Computed values

We ran GGA-PBEsol on tetragonal ZrPt4Au4 [I4/mmm] and found that its volume per atom is 16.3 A^3/atom.
We ran SevenNet-l3i5 (machine-learned potential) on orthorhombic Zr3O4 [Fmmm] and found that its volume per atom is 12.7 A^3/atom.
When Rh5Si2Ge [Pbam] is calculated with GGA-PBEsol, the volume per atom is 13.4 A^3/atom.
We ran r²SCAN on beta-RuP4 [P-1] and found that its volume per atom is 15.6 A^3/atom. In the lab, it shows a volume of 15.44 Å³/atom (diffraction).
When rhombohedral Pt3NiO8 [R-3m] is calculated with rVV10, the volume per atom is 11.9 A^3/atom.
We ran r²SCAN on rhombohedral HoTlS2 [R-3m] (remark: not the ground state) and found that its volume per atom is 25.9 A^3/atom.
We ran r²SCAN on hexagonal AgLaCdF6 [P-6] and found that its volume per atom is 13.6 A^3/atom.
When Nb3In [P4/mmm] is calculated with r²SCAN, the volume per atom is 18.9 A^3/atom. When Nb3In (Pm-3n) is measured, the volume is 18.64 Å³/atom (diffraction).
We ran PET-OMat-S (machine-learned potential) on orthorhombic Ta2Ni5 [Ibam] and found that its volume per atom is 12.8 A^3/atom.
When monoclinic SrMgC4 [C2/m] is calculated with GGA-PBEsol, the volume per atom is 15.1 A^3/atom.
We ran r²SCAN on orthorhombic PtAl3 [Pnma] and found that its volume per atom is 16.3 A^3/atom.
When Ca4Ag2Ga [R-3m] is calculated with SevenNet-0 (machine-learned potential), the volume per atom is 29.3 A^3/atom.